{"compound": "ZnAlSbTe", "space_group": "No. 160", "system": "+1% uniaxial strain along [1-100]", "method": "GGA-PBEsol", "remark": "without LO-TO splitting", "top zone-centre optical mode [1/cm]": 317}
{"compound": "Cd4BeS4Se", "space_group": "No. 160", "method": "GGA-PBEsol", "hole conductivity effective mass (directional harmonic mean) [m_e]": 0.341, "VRH shear modulus G [GPa]": 15.46, "aggregate Young's modulus Y (VRH) [GPa]": 42.79, "C11 [GPa]": 76.48, "C12 [GPa]": 51.24}
{"compound": "Sc2ZnGeO6", "space_group": "No. 148", "method": "SevenNet-0 (machine-learned potential)", "remark": "without LO-TO splitting", "top zone-centre optical mode [1/cm]": 652}
{"compound": "Ba2InO3Br", "space_group": "No. 129", "system": "-1% biaxial strain in the (001) plane", "method": "PBEsol+D3(BJ)", "average volume per atom [Å³ per atom]": 19.1}
{"compound": "CoPdCu", "space_group": "No. 44", "method": "MACE-MPA-0 (machine-learned potential)", "lowest q = 0 optical phonon frequency ν_opt (minus sign if imaginary) [1/cm]": 127.8}
{"compound": "HfO2", "space_group": "No. 29", "system": "-1% biaxial strain in the (100) plane", "method": "HSE06+BSE", "RI at 589 nm (incl. excitons)": 2.248, "experimental value": "unstrained HfO2 (phase not stated): refractive index = 2.08 (at 600 nm, 298 K)"}
{"compound": "SrSi2", "space_group": "No. 166", "method": "HSE06", "theoretical band gap [eV]": 0.00, "experimental value": "SrSi2 (SrSi2 type, P4332): band gap = 0.04 eV (thermal gap from carrier density at 180-300 K, Hall carrier density)"}
{"compound": "ordered Fr2KI0.5Br2.5", "space_group": "No. 8", "method": "r2SCAN+D3(BJ)", "formation energy per atom [eV/atom]": -2.06}
{"compound": "sphalerite (ZnS)", "method": "Stillinger-Weber (force field)", "average volume per atom [Å³ per atom]": 19.7, "experimental value": "volume = 20.51 Å³/atom (diffraction)"}
{"compound": "PtAgZn6", "space_group": "No. 187", "method": "PET-OMAD-S (machine-learned potential)", "B_0 [GPa]": 127}
{"compound": "Ir2CdAl", "space_group": "No. 123", "system": "on the lattice of Ir2ZnAl", "method": "HSE03", "theoretical band gap [eV]": 0.00}
{"compound": "VSi", "space_group": "No. 198", "method": "TPSS", "mean density of states in a window of roughly ±0.2 eV centred on E_F [states/eV per atom]": 0.487}
{"compound": "SrMgRh2Ge2", "space_group": "P-3m1", "method": "PBEsol+DMFT", "maximum long-time d-shell magnetic moment in the paramagnetic phase [μ_B]": 0.049, "largest instantaneous d-shell magnetic moment [μ_B]": 1.103, "quasiparticle mass enhancement factor m*/m_b": 1.062}
{"compound": "In2Te5", "space_group": "No. 12", "method": "rVV10", "formation energy per atom [eV/atom]": -0.19, "experimental value": "In2Te5 (phase not stated): formation enthalpy = -45.8 kcal/mol, or -0.284 eV/atom (298 K)"}
{"compound": "In2GaAsP2", "space_group": "I-4m2", "method": "HSE06", "theoretical band gap [eV]": 1.18}
{"compound": "ordered RbSbS0.5Te0.5Se", "space_group": "No. 1", "method": "r2SCAN+D3(BJ)", "hole conductivity effective mass (directional harmonic mean) [m_e]": 2.618}
{"compound": "TiTaNi2Al4", "space_group": "No. 25", "system": "-2% uniaxial strain along [001]", "method": "GGA-PBEsol", "average volume per atom [Å³ per atom]": 14.1}
{"compound": "PdAu3", "space_group": "No. 139", "method": "EAM (force field)", "total energy with respect to the Pmm2 structure [meV/atom]": -5.150}
{"compound": "c-BN", "system": "+2.4% biaxial strain in the (110) plane", "method": "r²SCAN", "strain energy [meV/atom]": 20.45, "mean biaxial stress (tension positive) [GPa]": 22.74}
{"compound": "TiMo2AlN4", "space_group": "No. 156", "method": "r2SCAN+SOC", "mean density of states in a window of roughly ±0.2 eV centred on E_F [states/eV per atom]": 0.396}
{"compound": "NbV2C", "space_group": "Cmcm", "method": "vdW-DF3-opt1", "average volume per atom [Å³ per atom]": 11.7}
{"compound": "Ba4Au4BiSb3", "space_group": "P-43m", "method": "LDA", "average volume per atom [Å³ per atom]": 30.7}
{"compound": "fluorite CaF2", "method": "r²SCAN", "remark": "without LO-TO splitting", "top zone-centre optical mode [1/cm]": 328, "experimental value": "highest zone-centre phonon = 323 cm⁻¹ (fluorite, single crystal, 300 K, Raman spectroscopy)"}
{"compound": "Na2Cu2TiTe4", "space_group": "No. 12", "method": "BEEF-vdW", "formation energy per atom [eV/atom]": -0.54}
{"compound": "Li2ReBr6", "space_group": "R-3", "method": "rVV10", "remark": "not the ground state", "C44 [GPa]": 6.74, "frequency of the highest optical mode at Γ in the computed cell [1/cm]": 258.5, "maximum local spin moment [μ_B]": 2.122, "VRH Poisson's ratio": 0.272}
{"compound": "Rh2Cu", "space_group": "No. 139", "system": "on the lattice of Au2Cu", "method": "GGA-PBEsol", "resistivity–mean free path product in the basal plane [10⁻¹⁶ Ω m²]": 5.929, "product of resistivity and electron mean free path along the c direction [10⁻¹⁶ Ω m²]": 8.248}
{"compound": "Cs2O", "space_group": "No. 164", "method": "rev-vdW-DF2", "remark": "without LO-TO splitting", "top zone-centre optical mode [1/cm]": 286}
{"compound": "MgGeBi2", "space_group": "No. 122", "method": "HISS", "average volume per atom [Å³ per atom]": 33.7}
{"compound": "B4PAsSb2", "space_group": "R3m", "method": "LDA", "formation energy per atom [eV/atom]": 0.19}
{"compound": "AuCu4Sn3", "space_group": "No. 25", "method": "r2SCAN+SOC", "mean density of states in a window of roughly ±0.4 eV centred on E_F [states/eV per atom]": 0.379}
{"compound": "PbF2", "space_group": "No. 136", "method": "GGA-PBEsol", "formation energy per atom [eV/atom]": -2.29, "experimental value": "PbF2 (phase not stated): formation enthalpy = -664 kJ/mol (298 K)"}
{"compound": "La4Cu2LiZnSi4", "space_group": "No. 44", "method": "BEEF-vdW", "mean density of states in a window of roughly ±0.4 eV centred on E_F [states/eV per atom]": 0.562}